Pb5MgTeSe3S2 [I4mm, No. 107] by r²SCAN => calculated band gap 0.51 eV
KCNSe [P21/c, No. 14], Cs_K defect, on 1 of 8 sublattice sites by r2SCAN+D3(BJ) (remark: doubtful: the cell isn't fully relaxed) => calculated widest gap near the Fermi level 4.326 eV, calculated gap between filled and empty levels 4.326 eV
Sc3As2Te [P63/mmc, No. 194], Br_Te defect, on 1 of 8 sublattice sites by MS-PBEl (remark: doubtful: it includes the strain energy of another functional's geometry) => substitution energy 0.59 eV
L21 TaCo2Al, Fe_Al defect, on 1 of 8 sublattice sites by PBEsol+DMFT => largest lasting moment of a d shell in the paramagnet 2.479 μB, largest instantaneous moment of a d shell 2.708 μB
Sr5IrSnN2 [P4/mmm, No. 123], Ir_Sn^0 defect, 36-atom simulation cell by BLYP (remark: not the ground state) => density of states within about 0.4 eV of the Fermi level 0.630 states/eV per atom, spin polarisation near the Fermi level -4.88 %, net spin moment of the cell 6.851 μB, largest spin moment on one atom 0.768 μB
ZrTi2VN4 [F222, No. 22], H_i^0 defect, 32-atom cell, chemical potentials of the pure elements by PBEsol => formation energy 1.68 eV
RbCrI3 [C2/m] by HSE06 => volume 40.9 Å³ per atom [observed: RbCrI3 (C2): volume = 37.65 Å³/atom (diffraction)]
Ag2GaAl6 [C2/m, No. 12], C_i^0 defect, 27-atom cell, chemical potentials of the pure elements by PET-OMat-S (machine-learned potential) (remark: doubtful) => formation energy 1.42 eV
Cs2GeSb2 [C2/c, No. 15], Pb_Ge defect, on 1 of 6 sublattice sites by PBEsol => substitution energy 0.39 eV
(10-11) Ta7Cr6 surface [R-3m, No. 166], film thickness 4.2 Å by HSEsol => calculated band gap 0.00 eV
In2Ga2SSe3 [P3m1, No. 156], Va_Se^0 defect (site 5 of 6), 48-atom cell, chemical potentials of the pure elements by HSE06+D3(BJ) (remark: doubtful: it includes the strain energy of another functional's geometry) => formation energy 3.63 eV
Mg3RuPd2Sn3 [P-62m, No. 189], Ga_Sn defect, on 1 of 9 sublattice sites by HSE06 => density of states within about 0.4 eV of the Fermi level 0.327 states/eV per atom
Sr5Al6 [P-6m2, No. 187], Va_Sr^0 defect (16-fold site), in the aluminum-rich limit, using a cell of 33 atoms by WC (remark: doubtful: it includes the strain energy of another functional's geometry) => formation energy 1.03 eV
Au2InSn [R3m], (11-20) surface, 4.0 Å film by PBEsol (remark: doubtful) => density of states within about 0.2 eV of the Fermi level 0.442 states/eV per atom
La2Au3AgSi4 [P-4m2], neutral Ag-on-Au antisite (5-fold site), 30-atom cell by r²SCAN => mean outward shift of the defect site's first shell of neighbours 0.021 Å, largest shift of a host atom 0.032 Å
TaNi3 [P63/mmc, No. 194], Va_Ta^0 defect, 24-atom simulation cell by HSE06 => density of states within about 0.4 eV of the Fermi level 0.275 states/eV per atom